Task: estimate the optB86b-vdW result for Cu3Au-type MnZn3 (remark: not the ground state).
Answer: net spin moment 0.6 μ_B/atom

Q: What does HSE06 give for Na2CuF4 [P21/c]?
A: The net spin moment is 0.1 μ_B/atom.

Task: estimate the r²SCAN result for holmium bismuthide(001) surface [Fm-3m] (6.3 Å film) (remark: doubtful: the cells may be in different spin or electronic states, so their differences needn't come from the stated change).
Answer: net spin moment 1.9 μ_B/atom

Q: What does r²SCAN+rVV10 give for Pr2TiAlO6 [R-3] (remark: doubtful: the cell isn't fully relaxed)?
A: The net spin moment is 0.5 μ_B/atom.

Q: What does PBE give for L12 FeNi3(111) surface (6.0 Å film)?
A: The net spin moment is 1.3 μ_B/atom.

Task: estimate the LDA result for Heusler MnNi2Sb(110) surface [Fm-3m] (6.2 Å film).
Answer: net spin moment 1.0 μ_B/atom

Q: What does PBEsol give for Fe2CoMn(110) surface [P4/mmm] (5.9 Å film)?
A: The net spin moment is 2.2 μ_B/atom.

Task: estimate the PBE result for PdNi(11-20) surface [R-3m] (6.7 Å film).
Answer: net spin moment 0.5 μ_B/atom

Q: What does PBEsol give for a thin film exposing the (001) face of chromium monoboride (about 9 Å thick)?
A: The net spin moment is 0.2 μ_B/atom.

Task: estimate the PBEsol result for Bh CoPt [P-6m2].
Answer: net spin moment 1.1 μ_B/atom
Experimentally, CoPt (P4/mmm) has a net moment of 1.2 μB/atom.

Task: estimate the PBE result for Rh2Co4Ni(100) surface [Imm2] (3.9 Å film).
Answer: net spin moment 1.4 μ_B/atom

Task: estimate the PBEsol result for Fe5Ni(010) surface [Cmmm] (5.9 Å film).
Answer: net spin moment 2.3 μ_B/atom